{"formula": "YNi₄Ga", "sg": "Cmmm", "xc": "GGA-PBEsol", "near-Fermi-level density of states (DOS, window half-width ≈ 0.2 eV) [states/eV per atom]": 0.554, "isotropic shear modulus μ (Hill approximation) [GPa]": 73.11, "E_Hill [GPa]": 190.1, "direction-averaged ωp [eV]": 3.785, "orientation-averaged ρλ product [10⁻¹⁶ Ω m²]": 15.18, "polycrystalline Poisson's ratio ν (Hill average)": 0.300}
{"formula": "SnPt2S2Se4", "sg": "Cm", "xc": "HSE06+D3(BJ)", "remark": "doubtful: it includes the strain energy of another functional's geometry", "ΔHf [eV atom⁻¹]": -0.48}
{"formula": "TaMoPt2Al4", "sg": "Pmmm", "xc": "HSE", "calculated band gap Eg [eV]": 0.00}
{"formula": "Ag4Cl3Br", "sg": "I-42m", "xc": "MACE-MPA-0 (machine-learned potential)", "ΔHf [eV atom⁻¹]": -0.54}
{"formula": "Nb₃Ga₂", "sg": "P4/mbm", "xc": "MACE-MPA-0 (machine-learned potential)", "lowest optical phonon frequency at Γ (imaginary shown as negative) [cm^-1]": 92.71}
{"formula": "magnesium carbodiimide (MgCN₂)", "sg": "P6₃/mmc", "case": "at p = 4.5 GPa", "xc": "PET-OMAD-S (machine-learned potential)", "volume [Å3/atom]": 10.4}
{"formula": "Cs2Pb2I2Cl3Br", "sg": "Amm2", "xc": "GGA-PBEsol", "vt (polycrystal) [km/s]": 1.330, "Debye temperature derived from elastic moduli [K]": 130.9}
{"formula": "RaAuSF", "sg": "P4/nmm", "xc": "r²SCAN", "lattice parameter along the a axis [Å]": 4.354, "unit-cell edge length c [Å]": 9.368, "crystal density [g/cm3]": 8.863, "avg. NN distance rNN [Å]": 2.706}
{"formula": "ordered Si₀.₅Ge₀.₁₂₅Sn₀.₃₇₅", "sg": "Pmm2", "case": "+0.8% (010) biaxial strain", "xc": "r2SCAN+SOC", "volume [Å3/atom]": 25.8}
{"formula": "sodium metaaluminate (NaAlO₂)", "sg": "I4̄2d", "xc": "PET-OMat-S (machine-learned potential)", "remark": "without LO-TO splitting", "highest optical phonon frequency at Γ [cm^-1]": 777}
{"formula": "BaYAgSTeSe", "sg": "Cmc21", "xc": "PET-OMAD-S (machine-learned potential)", "volume [Å3/atom]": 26.5}
{"formula": "scandium monotelluride (ScTe)", "sg": "P4/nmm", "xc": "OFR2", "volume [Å3/atom]": 24.6, "experiment": "ScTe (P63/mmc): volume = 24.71 Å³/atom (293 K, diffraction)"}
{"formula": "CV₂", "sg": "P3̄m1", "xc": "PBEsol+DMFT", "largest screened d-shell local moment in the paramagnetic phase [Bohr magnetons]": 0.092, "largest instantaneous d-shell moment m_inst [Bohr magnetons]": 1.767, "quasiparticle mass enhancement": 1.201}
{"formula": "TlMgInCl₆", "sg": "P312", "xc": "GGA-PBEsol", "volume [Å3/atom]": 28.5}
{"formula": "CsLiPtF₆", "sg": "P312", "xc": "GGA-PBEsol", "ΔHf [eV atom⁻¹]": -2.15}
{"formula": "Ba₂RuSnO₆", "sg": "P4/mmm", "xc": "HSE", "remark": "doubtful", "bulk modulus K [GPa]": 173}
{"formula": "SnZn₃Se₃Te", "sg": "R3m", "xc": "PET-MAD-S 1.6 (machine-learned potential)", "ΔHf [eV atom⁻¹]": -0.59}
{"formula": "CaPd₂Sb", "sg": "R3̄m", "xc": "PET-OMAD-S (machine-learned potential)", "isotropic shear modulus μ (Hill approximation) [GPa]": 30.32, "E_Hill [GPa]": 77.50, "elastic modulus C11 [GPa]": 168.9, "elastic modulus C12 [GPa]": 72.66, "elastic modulus C13 [GPa]": 23.19, "elastic modulus C33 [GPa]": 53.59}
{"formula": "ordered AlAs₀.₅Sb₀.₅", "sg": "P3m1", "case": "-1% (0001) biaxial strain", "xc": "r²SCAN", "strain energy [meV atom⁻¹]": 2.405, "average in-plane normal stress (+ tensile, − compressive) [GPa]": -1.498}
{"formula": "Al₂NP", "sg": "P3m1", "case": "at p = 5 GPa", "xc": "r2SCANh", "calculated lowest direct band-gap energy E_dir [eV]": 0.499}
{"formula": "WRuAg₂", "sg": "Cmcm", "xc": "HSE", "ΔHf [eV atom⁻¹]": 0.59}
{"formula": "ordered Ba₀.₅Sr₀.₅Cu₂O₃", "sg": "C2/m", "xc": "LDA", "volume [Å3/atom]": 13.5}
{"formula": "barium metatantalate (BaTa₂O₆)", "sg": "P3̄1m", "xc": "r²SCAN", "volume [Å3/atom]": 15.7}
{"formula": "CrSnO2", "sg": "P63/mmc", "case": "+0.75% biaxial strain in the (11-20) plane", "xc": "HISS", "volume [Å3/atom]": 13.2}